Computed values

When ScCo2C (P6222) (+2.4% uniaxial strain along [1-100]) is calculated with DFT-PBEsol, the density of electronic states g(E) within roughly 0.4 eV on either side of the Fermi level is 0.866 states/eV per atom, the E_strain is 4.243 meV atom⁻¹ and the uniaxial stress σ (positive in tension) is 4.914 GPa. When Fe2Ga5InSc8 (I4/mmm) is calculated with DFT-HSE06, the density of electronic states g(E) within roughly 0.4 eV on either side of the Fermi level is 0.276 states/eV per atom. When Ti3GeN2 (P63/mmc) (-1.5% biaxial strain in the (11-20) plane) is calculated with DFT-r2SCAN, the density of electronic states g(E) within roughly 0.4 eV on either side of the Fermi level is 0.436 states/eV per atom, the E_strain is 7.188 meV atom⁻¹ and the average in-plane stress (tensile positive) is -6.570 GPa. When Al2Ba2O9SnSr (P-3m1) is calculated with DFT-PBEsol, the density of electronic states g(E) within roughly 0.4 eV on either side of the Fermi level is 0.708 states/eV per atom. When NbO12Y6 (R-3) is calculated with DFT (LDA), the density of electronic states g(E) within roughly 0.4 eV on either side of the Fermi level is 0.582 states/eV per atom. When Ca2SiTe4 (P2/m) is calculated with DFT-r2SCAN, the density of electronic states g(E) within roughly 0.4 eV on either side of the Fermi level is 0.428 states/eV per atom. When Sn9Si7 (P3m1) (at 4 GPa) is calculated with SCAN, the density of electronic states g(E) within roughly 0.4 eV on either side of the Fermi level is 0.159 states/eV per atom. We ran DFT-HSE06 on Ir2Rh4Al3Cd3 (Pmmm) and found that its density of electronic states g(E) within roughly 0.4 eV on either side of the Fermi level is 0.250 states/eV per atom. We ran mBEEF on CuNi8PdSn2 (P3m1) and found that its density of electronic states g(E) within roughly 0.4 eV on either side of the Fermi level is 1.062 states/eV per atom. When AgGdMg2 (I4/mmm) (under 3 GPa pressure) is calculated with PBEsol+U, the density of electronic states g(E) within roughly 0.4 eV on either side of the Fermi level is 0.449 states/eV per atom and the maximum local spin moment is 7.053 μB. We ran DFT-HSE06 on GaSb (Pa-3) and found that its density of electronic states g(E) within roughly 0.4 eV on either side of the Fermi level is 0.078 states/eV per atom. As measured, Co2ScSn (Fm-3m) has an ordered moment of 0.55 μB (for Co, magnetization at 5 K). When Co2ScSn (Pm-3m) is calculated with DFT (LDA), the density of electronic states g(E) within roughly 0.4 eV on either side of the Fermi level is 0.728 states/eV per atom, the electron spin polarization in an energy window around E_F is 1.84 % and the maximum local spin moment is 0.439 μB. We ran WC on Al5Ru6Ti (Cmmm) and found that its density of electronic states g(E) within roughly 0.4 eV on either side of the Fermi level is 0.738 states/eV per atom. We ran PBEsol+SOC on Co3LaPu4 (I4/mcm) and found that its density of electronic states g(E) within roughly 0.4 eV on either side of the Fermi level is 2.682 states/eV per atom, its maximum local spin moment is 4.473 μB and its maximum absolute site-resolved orbital moment m_orb is 2.015 μB. When FN5Y6 (C2/m) is calculated with DFT-PBEsol, the density of electronic states g(E) within roughly 0.4 eV on either side of the Fermi level is 0.202 states/eV per atom. When Al3B3N5Sb (Cm) is calculated with rev-vdW-DF2, the density of electronic states g(E) within roughly 0.4 eV on either side of the Fermi level is 0.163 states/eV per atom.